Simulation summary

Q: What does an independent-particle absorption spectrum (r²SCAN+rVV10, shifted to HSE06's gap) give for tetragonal HfBaN₂ (space group P4/nmm)?
A: The high-frequency dielectric constant ε_∞ in the independent-particle approximation is 6.26, the long-wavelength birefringence in the independent-particle approximation is 0.121, the long-wavelength refractive index (IPA) is 2.50, the variation of the optical absorption onset with polarisation is 0.50 eV and the computed optical absorption edge minus bandgap is 0.05 eV.

Q: What does r²SCAN+rVV10 give for trigonal LaGeI (space group P3̄m1)?
A: The net magnetization is 0.00 μB per atom.

Q: What does HSE give for rhombohedral Hf₂KSbO₆ (space group R3m)?
A: The computed smallest direct gap is 5.28 eV.

Task: estimate the r²SCAN result for rhombohedral CuAcO₂ (space group R3̄m).
Answer: volume per atom 19.8 Å3/atom

Task: estimate the r²SCAN result for orthorhombic SnCaO₃ (space group Imma).
Answer: volume per atom 12.5 Å3/atom
In experiments on SnCaO3 (Pm-3m), the volume is 10.97 Å³/atom (diffraction).

Q: What does r²SCAN give for rhombohedral MoWTiC₃ (space group R3m)?
A: The volume per atom is 10.3 Å3/atom.

Task: estimate the r²SCAN result for orthorhombic PtLa (space group Cmcm).
Answer: net magnetization 0.00 μB per atom

Q: What does r²SCAN give for tetragonal ZnAu₂Th₂ (space group P4/mbm)?
A: The volume per atom is 24.7 Å3/atom.